* w-aluminium nitride, at 1.5 gigapascals: GGA-PBEsol average volume per atom 10.4 A^3/atom; vs measured: AlN (P63mc) at ambient pressure: volume = 10.43 Å³/atom (diffraction)
* B2 AgCd, uniaxial strain ∥ [111]: +2.4%: GGA-PBEsol average volume per atom 18.3 A^3/atom; vs measured: unstrained AgCd (Pm-3m): volume = 18.46 Å³/atom (diffraction)
* CaCN<sub>2</sub> (calcium carbodiimide) (R-3m, no. 166): GGA-PBEsol average volume per atom 14.2 A^3/atom; vs measured: volume = 14.54 Å³/atom (diffraction)
* Cu<sub>2</sub>ICl (P-4m2, no. 115): PET-OMAD-S (machine-learned potential) average volume per atom 22.3 A^3/atom
* GaAlN<sub>2</sub> (P4/mmm, no. 123), uniaxial strain ∥ [110]: -1.5%: revPBE+D3(BJ) average volume per atom 8.7 A^3/atom
* Sr (Fm-3m): MS2 average volume per atom 55.2 A^3/atom; vs measured: volume = 56.32 Å³/atom (diffraction)
* hcp Hf (P63/mmc): GGA-PBE average volume per atom 22.4 A^3/atom; vs measured: volume = 22.35 Å³/atom (diffraction)
* InB<sub>3</sub>P<sub>4</sub> (P-4m2, no. 115): PET-OMat-S (machine-learned potential) average volume per atom 14.6 A^3/atom
* rock-salt scandium monosulphide (Fm-3m, no. 225), at 2 gigapascals: r2SCAN meta-GGA average volume per atom 17.3 A^3/atom; vs measured: ScS (Fm-3m) at ambient pressure: volume = 17.23 Å³/atom (diffraction)
* CdI2-type stannic selenide: PBE+D3(BJ) average volume per atom 25.5 A^3/atom; vs measured: volume = 25.64 Å³/atom (diffraction)
* CuRh<sub>3</sub> (Pm-3m, no. 221): GGA-PBEsol average volume per atom 13.1 A^3/atom
* bcc elemental tantalum, at 8 gigapascals: PET-OMAD-S (machine-learned potential) average volume per atom 16.9 A^3/atom; vs measured: Ta (Im-3m) at ambient pressure: volume = 18.01 Å³/atom (diffraction)
* cubic strontium difluoride (Fm-3m, no. 225), +0.75% equibiaxial strain in (110): vdW-DF-cx average volume per atom 16.2 A^3/atom; vs measured: unstrained SrF2 (Fm-3m): volume = 16.26 Å³/atom (diffraction)
* CsCl-type RhIn (Pm-3m): r2SCAN+SOC average volume per atom 16.5 A^3/atom; vs measured: volume = 16.32 Å³/atom (diffraction)
* TiWTaC (P-6m2, no. 187): r2SCAN meta-GGA average volume per atom 14.1 A^3/atom
* AlBNP (P3m1), +1% uniaxial strain along [11-20]: GGA-PBE average volume per atom 11.7 A^3/atom
* rock-salt strontium monoxide: GGA-PBEsol average volume per atom 16.9 A^3/atom; vs measured: volume = 17.19 Å³/atom (298 K, diffraction)
* InAuPdSb (P3m1, no. 156): GGA-PBEsol average volume per atom 21.0 A^3/atom
* Pd (palladium) (Fm-3m, no. 225), at 20 gigapascals: DFT-LDA average volume per atom 13.2 A^3/atom; vs measured: Pd (Fm-3m) at ambient pressure: volume = 14.71 Å³/atom (diffraction)
* D022 tantalum trialuminide (I4/mmm, no. 139), at 3 gigapascals: GGA-PBE average volume per atom 15.6 A^3/atom; vs measured: TaAl3 (I4/mmm) at ambient pressure: volume = 15.75 Å³/atom (293 K, diffraction)
* rock-salt MgSe (Fm-3m): SevenNet-l3i5 (machine-learned potential) average volume per atom 20.9 A^3/atom
* CuAl<sub>2</sub> (copper dialuminide) (Cmcm, no. 63): EAM (force field) average volume per atom 15.3 A^3/atom; vs measured: CuAl2 (I4/mcm): volume = 14.96 Å³/atom (diffraction)
* Rb2PtTe2 (Immm): PET-OMat-S+D3(BJ) (machine-learned potential) average volume per atom 34.1 A^3/atom
* BN (Fmm2), at 4 GPa: GFN1-xTB (tight binding) average volume per atom 8.0 A^3/atom; vs measured: BN (F-43m) at ambient pressure: volume = 5.91 Å³/atom (diffraction)